According to DFT-PBE, rhombohedral barium titanium oxide (space group R3m) (-3.6% uniaxial strain along [1-100]) has an average volume per atom of 13 Å³/atom. Measurements on unstrained BaTiO3 (R3m) find a volume of 12.84 Å³/atom (diffraction).
According to DFT-PBEsol, CdFeNa2As2 (space group P-4m2) (spins alternating (001) planes) has an average volume per atom of 21 Å³/atom.